DFT results

Calculations on ordered W0.75Mo0.25S2 [No. 187] with PBE+D3(BJ) yield an energy of formation of -0.96 eV/atom. Calculations on Ag3Cu3Sn2 [No. 25] with TPSS yield a density of states within about 0.2 eV of the Fermi level of 0.253 states/eV per atom. With PET-OMat-S (machine-learned potential), we obtain for Pt5Al3 [No. 55] (+1.2% equibiaxial strain in (001)) a volume of 15.0 Å³/atom. With DFT-PBE, we obtain for Mn3Ge [No. 221] a density of states within about 0.2 eV of the Fermi level of 1.094 states/eV per atom, a mean Fermi velocity of 1.885 10⁵ m/s, a spin polarisation near the Fermi level of 59.55 % and a largest spin moment on one atom of 1.705 μB. Experiment gives it an ordered moment of 0.87 μB (powder, for Mn, saturation magnetisation per Mn). Calculations on CaPbSn2Se6 [No. 123] with PET-OMat-S (machine-learned potential) yield a lowest optical phonon at the zone centre (negative if imaginary) of -115.7 cm⁻¹. With LAK, we obtain for SrSbP [No. 129] (+2.4% equibiaxial strain in (001)) (remark: doubtful: the k-mesh, or the interpolation on it, may be too coarse) a density of states within about 0.2 eV of the Fermi level of 0.116 states/eV per atom. With MACE-MPA-0 (machine-learned potential), we obtain for Li2MnF4 [No. 65] a bulk modulus of 67 GPa. With DFT-r2SCAN, we obtain for Zn2InAlO5 [No. 194] (+2% equibiaxial strain in (0001)) a strain normal to the (0001) plane of -1.647 %. Calculations on ordered W0.75Mo0.25O3 [No. 99] with WC (remark: doubtful: it includes the strain energy of another functional's geometry) yield an energy of formation of -2.14 eV/atom. With SevenNet-l3i5 (machine-learned potential), we obtain for ordered Ta0.75Nb0.25NO [No. 8] (-1% equibiaxial strain in (100)) an energy relative to the unstrained cell of 2.494 meV/atom and a mean in-plane stress, positive in tension of -2.885 GPa. With PET-OMAD-S (machine-learned potential), we obtain for anti-CdI2-type Ti2O [No. 164] a volume of 11.9 Å³/atom. Calculations on Sn7C [No. 215] (-4.5% equibiaxial strain in (001)) with DFT-r2SCAN yield a volume of 28.6 Å³/atom. Calculations on Ga2AlAs2Sb [No. 119] with DFT-PBE yield a lowest optical phonon at the zone centre (negative if imaginary) of 57.96 cm⁻¹. With DFT-HSE06, we obtain for ordered Sr0.5Ca0.5TiO3 [No. 65] a computed smallest direct gap of 3.674 eV. Calculations on LiMg2Co3O8 [No. 160] with LAK yield a largest spin moment on one atom of 2.636 μB. With PET-OMAD-S (machine-learned potential), we obtain for RbCuTe [No. 129] (-0.5% equibiaxial strain in (001)) an energy relative to the unstrained cell of 0.114 meV/atom and a mean in-plane stress, positive in tension of -0.125 GPa.